Compound, Symmetry, Case, Theory, Remark, Result, observed
quaternary Heusler TiFeCoAl, -, -, DFT-PBEsol, doubtful: the gap is so narrow that the bands may be crossed or inverted, calculated minimum direct band gap 0.048 eV, -
orthorhombic ScInZnSe3, Cmcm, (010) plane strained biaxially by +2%, DFT-HSE06, -, calculated minimum direct band gap 2.022 eV; E_strained − E_unstrained 5.146 meV per atom; mean in-plane stress (negative in compression) 1.590 GPa, -
tetragonal Sr2LaAgF8, I4/mmm, -, DD-RSH-CAM, -, calculated minimum direct band gap 9.253 eV, -
β-cristobalite silica, I-42d, (110) plane strained biaxially by +4.5%, LMBJ, -, calculated minimum direct band gap 8.943 eV, "unstrained SiO2 (P42/mnm): optical gap = 8.75 eV (single crystal, 290 K, optical absorption threshold)"
SrZnO2, R-3m, -1% biaxial strain in the (10-10) plane, DD-RSH-CAM+SOC, -, calculated minimum direct band gap 6.176 eV, "SrZnO2 (Pnma): band gap = 3.95 eV (nanostructure, optical absorption edge)"
Cs2TaOF5, I4mm, -, DD-RSH-CAM+SOC, -, calculated minimum direct band gap 10.46 eV, -
monoclinic Si7C, Pm, lattice parameters set to Ge7C values, HSE12s, doubtful, calculated minimum direct band gap 0.231 eV, -
rhombohedral GaAl3N4, R3m, "under biaxial strain of +2% in the (0001) plane, other dimensions fixed", DFT-HSE06, -, calculated minimum direct band gap 4.223 eV, "Al0.75Ga0.25N (alloy, wurtzite, P63mc): band gap = 5.25 eV (film, 300 K, deep-UV photoluminescence)"
monoclinic Ag2CdSiSeTe3, Cm, (100) plane strained biaxially by -3.6%, HISS, -, calculated minimum direct band gap 1.558 eV; E_strained − E_unstrained 19.52 meV per atom; mean in-plane stress (negative in compression) -2.869 GPa, -
BaHfSe3, R-3c, on the lattice of BaHfS3, SOGGA11-X, -, calculated minimum direct band gap 2.742 eV, -
monoclinic tin(II) bromide, C2/m, uniaxial strain ε = +1.5% along [100], DD-PBE0+SOC, -, calculated minimum direct band gap 2.882 eV, "unstrained SnBr2 (Pnma): band gap = 3.4 eV (powder, 300 K, diffuse reflectance)"
Ba4PoTe3, Pm-3m, "+2.4% biaxial strain in the (001) plane, other dimensions held", DFT-PBEsol, -, calculated minimum direct band gap 1.466 eV, -
orthorhombic NaAlH2, Cmcm, -, GW (G0W0 from HSE06), -, calculated minimum direct band gap 2.036 eV, -
tetragonal cadmium diarsenide, I4122, uniaxial strain ε = -2.4% along [110], TASK, -, calculated minimum direct band gap 1.681 eV, -
CrF6, R-3, -, DFT-r2SCAN, -, calculated minimum direct band gap 2.159 eV, -
cubic TlPN2, Fd-3m, -, rVV10, -, calculated minimum direct band gap 1.000 eV, -
orthorhombic ZnBiI, Cmcm, uniaxial strain ε = +1.6% along [001], PBEsol0, doubtful, calculated minimum direct band gap 0.955 eV, -
tetragonal Ag5BrI4, I4/mmm, (110) plane strained biaxially by -2%, DSH+SOC, -, calculated minimum direct band gap 3.310 eV, -
orthorhombic Sr2ZnO3, Imm2, lattice parameters set to Sr2CdO3 values, DFT-PBEsol, -, calculated minimum direct band gap 1.647 eV, -
monoclinic Sc2C3N6, C2/m, -, MN12-SX, -, calculated minimum direct band gap 3.246 eV, -
rhombohedral HgSnF6, R-3, -, DFT (LDA), -, calculated minimum direct band gap 2.296 eV, -
tetragonal BaCa3Te4, P4/mmm, external pressure of 2 GPa, DSH, -, calculated minimum direct band gap 2.529 eV, -
tetragonal aluminum thiophosphate, I-4, (001) plane strained biaxially by +0.5%, DFT-HSE06, -, calculated minimum direct band gap 3.828 eV, -
orthorhombic calcium peroxide, Cmcm, (001) plane strained biaxially by -1.5%, HSEsol, -, calculated minimum direct band gap 5.057 eV, -
epsilon-InSe, P-6m2, -, r²SCAN+D3(BJ), -, calculated minimum direct band gap 0.830 eV, "band gap = 1.31 eV (4 K, near-band-edge photoluminescence peak)"
monoclinic Cs3RbAuI2Cl, Pm, -, DFT-r2SCAN, -, calculated minimum direct band gap 3.804 eV, -
β-germanium telluride, -, -, SG4, doubtful: the gap is so narrow that the bands may be crossed or inverted, calculated minimum direct band gap 0.119 eV, -
orthorhombic Cd5Hg2S6Se, Imm2, -, vdW-DF-C09, -, calculated minimum direct band gap 0.368 eV, -
8H-silicon carbide, -, uniaxial strain ε = +1.5% along [0001], GFN1-xTB (tight binding), -, calculated minimum direct band gap 2.829 eV, "unstrained SiC (3C, F-43m): smallest direct gap = 5.8 eV (X5v-X1c critical point transition, assigned with band calculation, reflectivity)"
tetragonal MgSc2SiN4, I-42m, lattice parameters set to MgGa2SiN4 values, HISS, -, calculated minimum direct band gap 4.855 eV, -
Al4PAsSb2, R3m, +3.6% shear strain between [1-100] and [11-20], optB88-vdW, -, calculated minimum direct band gap 0.347 eV, -
monoclinic LaLu3N2Se2F2, Cm, "under biaxial strain of +1% in the (010) plane, other dimensions fixed", MS-B86bl, -, calculated minimum direct band gap 2.067 eV, -